First-principles data

compound	symmetry	system	method	remark	result	expt.
Ca2MgNP	P4/mmm	-	r2SCAN meta-GGA	doubtful: the gap is so narrow that the bands may be crossed or inverted	computed electronic band gap 0.06 eV	-
trigonal Nb2C	P-3m1	uniaxial strain ∥ [0001]: -3.6%	rSCAN	-	computed electronic band gap 0.00 eV	unstrained NbC0.5 (alloy, orthorhombic): band gap 0 eV (a metal, no gap)
orthorhombic V2O5	Pmmn	biaxial ε_∥ = -3%, (100) plane	DFT-LDA	-	computed electronic band gap 1.58 eV	unstrained V2O5 (orthorhombic, Pmmn): band gap 2.24 eV (semiconducting state, below transition temperature)
monoclinic SrInGe	C2/m	-	DFT (PBEsol)	-	DOS within ~0.2 eV of E_F 0.266 states/eV per atom; G_Hill 23.80 GPa; E_Hill 60.47 GPa; free-carrier plasma energy averaged over all directions 3.258 eV; bulk resistivity × MFP, directional mean 32.88 10⁻¹⁶ Ω m²; VRH Poisson's ratio 0.271	-
chalcopyrite-type CuPN2	-	-	HSE06+BSE	-	refractive index at λ = 589 nm from the Bethe–Salpeter equation 2.411	-
orthorhombic Au2O3	Fdd2	-	HSE06 hybrid DFT	-	computed minimum direct band gap 2.890 eV	-
tetragonal Na2InNbO4	I-42m	-	HSE06 hybrid DFT	doubtful: it relaxed to a cell whose proportions differ from the given one's by over 8%	computed electronic band gap 3.54 eV	-
orthorhombic Ti2TaMo3	Cmm2	-	HSE06 hybrid DFT	doubtful: it includes the strain energy of another functional's geometry	formation enthalpy 0.00 eV atom⁻¹	-
tetragonal CsSnBr3	I4/mcm	-	SCAN+rVV10	-	formation enthalpy -1.50 eV atom⁻¹	-
tetragonal MgBeGe2P4	I-4	biaxial ε_∥ = -2.4%, (001) plane	r2SCAN meta-GGA	-	a-axis length 5.297 Å; c-axis length 10.94 Å; mass density 3.272 g/cm^3; average nearest-neighbour interatomic distance 2.254 Å; minimum first-shell distance around Ge 2.320 Å; longest Ge bond length in the first coordination shell 2.336 Å	-
Ba2HfS2Te2	I4/mmm	-	DFT (PBEsol)	-	C44 13.22 GPa; VRH Poisson's ratio 0.284; longitudinal sound velocity v_l (polycrystalline) 3.750 km s⁻¹; speed of sound (shear waves, polycrystal) 2.059 km s⁻¹; θ_D from the mean sound velocity 219.5 K	-
tetragonal ordered In0.8Al0.2Sb	I-4m2	-	HISS	-	computed minimum direct band gap 1.070 eV	-
orthorhombic In3BP4	Amm2	cell parameters taken from Ga3BP4	r2SCAN meta-GGA	-	computed minimum direct band gap 0.410 eV	-
trigonal Ca2TeCl2	P-3m1	-	TASK	doubtful	hole effective mass m_h* harmonically averaged over directions 0.726 mₑ	-
monoclinic PbCd2SeTe2	Cm	uniaxial strain ∥ [010]: +1.5%	PET-OMAD-S (machine-learned potential)	-	V/N 35.5 Å³/atom	-
CaHgBr2	R-3m	-	WC	-	effective mass of electrons 0.86 mₑ	-
SnGe2	P-3m1	+1% biaxial strain in the (0001) plane, other dimensions held	PET-OMat-S (machine-learned potential)	-	strain energy per atom 2.103 meV/atom; mean in-plane stress (negative in compression) 1.172 GPa	-
monoclinic Cu2MgSiO4	C2/m	-	DFT (PBEsol)	-	frequency of the lowest Γ-point optical mode (negative values denote imaginary frequencies) 115.5 cm-1; mean electronic dielectric constant ε_∞ 5.728; directionally averaged long-wavelength refractive index 2.393	-
trigonal In3As2S	P-3m1	-	DFT (PBEsol)	-	DOS within ~0.2 eV of E_F 0.273 states/eV per atom	-
cubic Pb3InO	Pm-3m	-	SevenNet-0 (machine-learned potential)	without LO-TO splitting	highest Γ-point phonon frequency 60 cm-1	-
beta-Bi2Ti4O11	-	-	MACE-MPA-0 (machine-learned potential)	-	V/N 12.7 Å³/atom	volume 12.24 Å³/atom (diffraction)
InGa2P3	P3m1	-0.8% biaxial strain in the (0001) plane	DFT-LDA	-	computed electronic band gap 0.99 eV	-
Bi4SOSe2Cl4	Cm	+4.5% uniaxial strain along [001], other dimensions held	HSE06+D3(BJ)	-	computed electronic band gap 2.18 eV	-
tetragonal TaNbPt4Al6	I4/mmm	-	r2SCAN meta-GGA	-	V/N 15.3 Å³/atom	-
InAl2N3	P3m1	+3% uniaxial strain along [0001]	PBEsol+D3(BJ)	-	strain energy per atom 11.23 meV/atom; tension-positive uniaxial stress 10.03 GPa	-
full-Heusler ScCo2Sn	-	external pressure of 20 GPa	PET-OMat-S (machine-learned potential)	without LO-TO splitting	highest Γ-point phonon frequency 308 cm-1	-
half-Heusler ErPtBi	-	biaxial ε_∥ = -2%, (001) plane	r2SCAN meta-GGA	-	largest on-site spin moment 2.846 μB; strain energy per atom 10.48 meV/atom; mean in-plane stress (negative in compression) -3.433 GPa	-
Cd2Pb2S3Te	R3m	-	GW (G0W0 from r2SCAN)	-	computed electronic band gap 1.30 eV	-
orthorhombic Ti3Nb	Cmcm	-	PET-OMAD-S (machine-learned potential)	-	V/N 16.8 Å³/atom	-
orthorhombic NbPdGa	Fmm2	-	PBEsol+DMFT	-	maximum dynamically screened moment of a d shell in the paramagnetic state 0.067 μB; largest unscreened (instantaneous) d-shell local moment 1.740 μB; mass enhancement m*/m 1.087	-
rhombohedral Mg3SnTe4	R-3m	-	MACE-MPA-0 (machine-learned potential)	-	frequency of the lowest Γ-point optical mode (negative values denote imaginary frequencies) 43.82 cm-1	-
trigonal Sn2P2Te5	P-3m1	-	DFT-LDA	-	G_Hill 32.05 GPa; E_Hill 79.26 GPa; C11 101.6 GPa; C12 26.12 GPa; C13 36.53 GPa; C33 59.35 GPa	-